Computed values

When Al6Cu2CoIr (#164) (P-3m1 atomic arrangement with 0% mixed pairs) is calculated with r2SCAN, the atomic volume is 15 Å³ per atom.

When BaSe2S (#113) is calculated with PBEsol, the atomic volume is 26 Å³ per atom.

We ran PET-OMat-S (machine-learned potential) on ordered Cd0.6Zn0.4Te0.8Se0.2 (#8) (at 1.5 GPa) and found that its atomic volume is 31 Å³ per atom.

When ilmenite cadmium titanate (#148) is calculated with MACE-MPA-0 (machine-learned potential), the atomic volume is 12 Å³ per atom. Experimentally, CdTiO3 (R-3) has a volume of 11.85 Å³/atom (diffraction).

When AgNi (#51) is calculated with MACE-MPA-0 (machine-learned potential), the atomic volume is 14 Å³ per atom.

We ran r2SCAN on CaVS3 (Pnma) and found that its atomic volume is 19 Å³ per atom.

We ran r2SCAN on MoLiK2O3F3 (#146) and found that its atomic volume is 15 Å³ per atom.

We ran r2SCAN on spinel zinc gallate (#227) and found that its atomic volume is 10 Å³ per atom.

We ran SevenNet-l3i5 (machine-learned potential) on Ti3Nb2V2N7 (R3m) and found that its atomic volume is 10 Å³ per atom.

When InZn8 (#139) is calculated with LDA, the atomic volume is 14 Å³ per atom.

We ran LDA on PbPdTi (#216) and found that its atomic volume is 20 Å³ per atom.

We ran PBEsol on PdCoAs (#216) and found that its atomic volume is 15 Å³ per atom.

We ran PET-MAD-S 1.6 (machine-learned potential) on MoHf2SiC4 (#156) (P3m1 atomic arrangement with 40% mixed pairs) and found that its atomic volume is 14 Å³ per atom.

When ordered CuGa0.5Al0.5Se2 (#39) (biaxial ε_∥ = +3.6%, (001) plane) is calculated with PBEsol, the atomic volume is 22 Å³ per atom.

When YLu2Sc3Pd6 (Immm) (-0.5% uniaxial strain along [001]) is calculated with PBEsol, the atomic volume is 19 Å³ per atom.

We ran HSE06+D3 on C7H8S (#4) and found that its atomic volume is 11 Å³ per atom.

We ran TPSS on Fe2Al3Ga (C2) and found that its atomic volume is 13 Å³ per atom.

When hexagonal WC (P-6m2) (+0.75% biaxial strain in the (11-20) plane) is calculated with PBEsol, the atomic volume is 10 Å³ per atom. In the lab, unstrained WC (P-6m2) shows a volume of 10.32 Å³/atom (diffraction).

We ran LDA on CrSbO4 (chromium antimonate) (#65) and found that its atomic volume is 11 Å³ per atom.

We ran HSE06 on BiCoNb3 (#11) and found that its atomic volume is 18 Å³ per atom.

When ordered Cd0.375Zn0.625S0.5Se0.5 (#156) is calculated with Stillinger-Weber (force field), the atomic volume is 23 Å³ per atom.

When GeC2N2Se2 (P-1) is calculated with rev-vdW-DF2, the atomic volume is 21 Å³ per atom.

When rock-salt GaTe (Fm-3m) (+1.5% uniaxial strain along [001]) is calculated with r2SCAN, the atomic volume is 25 Å³ per atom. When unstrained GaTe (C2/m) is measured, the volume is 29.94 Å³/atom (diffraction).

When NiSr2O3Br (#129) is calculated with PET-OMat-S (machine-learned potential), the atomic volume is 18 Å³ per atom.